First-principles data

When Cd₂PtO₄ [#55] is calculated with r²SCAN, the directionally averaged hole effective mass (harmonic mean) is 1.226 m0.

When AlTaO₄ [#12] is calculated with HSE06, the volume is 11.7 Å^3/atom. Measurements on it find a volume of 11.73 Å³/atom (diffraction).

When WSTe [#12] is calculated with HSE06 (remark: doubtful: it includes the strain energy of another functional's geometry), the formation energy is -0.21 eV atom⁻¹.

We ran r²SCAN on Y₂O₂Te [#164] and found that its volume is 19.0 Å^3/atom.

We ran r²SCAN on ZnLaLuSiO₆ [#146] (remark: doubtful) and found that its directionally averaged hole effective mass (harmonic mean) is 2.136 m0.

We ran r²SCAN on Hf2Zr2Al3 [P6/mmm] and found that its formation energy is -0.47 eV atom⁻¹.

When COS [#160] (under an applied pressure of 3 GPa) is calculated with LDA (remark: without LO-TO splitting), the highest-frequency Γ mode without LO–TO splitting is 2028 cm^-1. Measurements on COS (R3m) find a highest zone-centre phonon of 2004 cm⁻¹ (film, 65 K, infrared transmission at normal incidence).

We ran HSE06 on L12 Pt₃Ni [#221] (strained +4.5% in shear between [110] and [001]) and found that its lowest optical-branch frequency at the BZ center (negative for an imaginary mode) is 109.2 cm^-1.

When Ca₃SrTaNbO₉ [#156] is calculated with r²SCAN, the formation energy is -3.08 eV atom⁻¹.

We ran MACE-MPA-0 (machine-learned potential) on Ga₃AlSbN₃ [#6] (remark: without LO-TO splitting) and found that its highest-frequency Γ mode without LO–TO splitting is 618 cm^-1.

When ordered Mo₀.₅W₀.₅NbS₂Se₂ [#25] is calculated with HSE03 (remark: doubtful: it includes the strain energy of another functional's geometry), the energy relative to the composition-weighted average of MoNbS₂Se₂ and WNbS₂Se₂ in their P6̄m2 forms is -1.811 meV/atom.

When ordered YSc₀.₅In₀.₅N₂ [#65] is calculated with TASK, the CBM effective mass is 0.34 m0.

When CaMg2Sb2 [P-3m1] (+2% biaxial strain in the (0001) plane) is calculated with PBEsol, the cell length a is 4.736 Å, the lattice parameter c is 7.364 Å, the density ρ is 3.857 g/cm³, the nearest-neighbor distance averaged over all atoms is 2.958 Å, the distance from calcium to the closest atom in its first coordination shell is 3.259 Å and the longest Ca–X distance (X = first-shell neighbor) is 3.259 Å. When unstrained CaMg2Sb2 (Al2CaSi2 type, P-3m1) is measured, the density is 3.95 g/cm³ (direct density measurement). When unstrained CaMg2Sb2 (CaAl2Si2 type, trigonal, P-3m1) is measured, a = 4.66, c = 7.58 Å (literature diffraction).

We ran vdW-DF-cx on Mg₄IrCu [#97] (under an applied pressure of 10 GPa) and found that its computed electronic band gap is 0.00 eV.

We ran AM05 on ordered W₀.₂₅Mo₀.₇₅C [#187] and found that its formation energy is -0.22 eV atom⁻¹.

When NaIrSe2 [P-3m1] is calculated with GAM, the directionally averaged hole effective mass (harmonic mean) is 1.094 m0, the Hill shear modulus is 28.93 GPa, the Hill Young's modulus E_H is 73.31 GPa, the C11 is 126.2 GPa and the C12 is 37.09 GPa.

When CSe [#62] (under an applied pressure of 1 GPa) is calculated with r²SCAN+D3(BJ), the volume is 23.8 Å^3/atom.

We ran SCAN+rVV10 on TaPtSe₃Te [#8] ((100) in-plane biaxial strain of -3.6%) and found that its volume is 22.8 Å^3/atom.

When CsNa₂P [#160] is calculated with MACE-MPA-0 (machine-learned potential), the lowest optical-branch frequency at the BZ center (negative for an imaginary mode) is 54.47 cm^-1.

We ran r²SCAN0 on Cs₂RbTlCl₄ [#139] and found that its volume is 38.8 Å^3/atom.

When BaAg2GeS2Te2 [C2] is calculated with HISS+SOC, the CBM effective mass is 0.44 m0.

When LiNbO3-type MgTiO3 [R3c] is calculated with optB88-vdW, the formation energy is -3.28 eV atom⁻¹. As measured, MgTiO3 (R-3) has a formation enthalpy of -1570 kJ/mol, or -3.26 eV/atom (298 K, Kubaschewski's thermochemical tables).

We ran HSE06 on wurtzite InP [#186] (uniaxial strain ∥ [112̄0]: -1.6%) and found that its lowest optical-branch frequency at the BZ center (negative for an imaginary mode) is 55.16 cm^-1.

We ran r²SCAN-L on LiScTe₂ [#166] and found that its volume is 25.9 Å^3/atom.